compound & space group & system & experiment & functional & remark & result \\
\hline
V$_5$Mo & P$\bar{3}$m1 & ε$_{biax}$ = +2.4% in the (0001) plane & - & r2SCAN & doubtful & E$_{strained}$ − E$_{unstrained}$ 4.518 meV per atom \\
La$_4$Sc$_4$SeS & C2/m & - & - & PBEsol & without LO-TO splitting & highest-frequency Γ mode without LO–TO splitting 361 cm^-1 \\
Ga$_3$In$_2$As$_4$Sb & Cm & - & - & r2SCAN & - & lowest zone-center optical phonon frequency (negative if imaginary) 50.99 cm^-1 \\
Cd$_2$In$_3$AlO$_8$ & R$\bar{3}$m & - & - & PBE0 & - & calculated minimum direct band gap 3.420 eV \\
K2S2O5 & P21/m & -2.25% biaxial strain in the (001) plane & unstrained K2S2O5 (P21/m): volume = 17.50 Å³/atom (diffraction) & PBEsol & - & cell volume per atom 17 Å^3/atom \\
LaFe2Si2 & I4/mmm & - & - & WC & - & N(E) within ~0.2 eV of E$_F$ 0.730 states/eV per atom \\
lanthanum fluorosulfide & P$\bar{6}$m2 & - & LaSF (tetragonal PbFCl type, P4/nmm): density = 5.54 g/cm³ (X-ray density) & r2SCAN & - & mass per unit volume 5.298 g/cm^3; mean distance to the closest neighbouring atom 2.631 Å; cell parameter a 4.133 Å; c-axis lattice parameter 4.025 Å; average distance from the S site to its 12 nearest neighbors 3.122 Å \\
RbVN$_2$ & I$\bar{4}$2d & - & - & LDA & doubtful: it includes the strain energy of another functional's geometry & formation enthalpy -1.0 eV atom⁻¹ \\
rocksalt indium monotelluride & - & under +1.5% shear between [001] and [110] & unstrained InTe (tetragonal TlSe-type, I4/mcm): band gap = 0.4 eV (77 K, scanning tunnelling spectroscopy) & MS1 & - & calculated band gap E$_g$ 0.0 eV \\
K2CaZrS4 & P2/m & - & - & GW (G0W0 from HSE06) & - & calculated minimum direct band gap 2.817 eV \\
BaTiP$_2$O$_8$ & P$\bar{3}$m1 & - & - & r2SCAN+D3(BJ)-ATM & doubtful & electron effective mass m* 1.28 m_0 \\
Fe$_6$Ni$_3$Si$_2$Ge & Imm2 & - & - & PET-OMat-S (machine-learned potential) & - & transverse elastic wave velocity in the polycrystal 2.496 km s⁻¹; Debye characteristic temperature from elastic data 372.3 K \\